Calculated properties

Within DFT (LDA), Li2O [P4_2/mnm] is found to have a calculated widest gap near the Fermi level of 3.462 eV and a calculated gap between filled and empty levels of 3.462 eV. In experiments on Li2O (Fm-3m), the optical gap is 6.6 eV (optical absorption).

Within SCAN, ZrPbK2Se4 [P2/m] is found to have a calculated widest gap near the Fermi level of 0.664 eV and a calculated gap between filled and empty levels of 0.664 eV.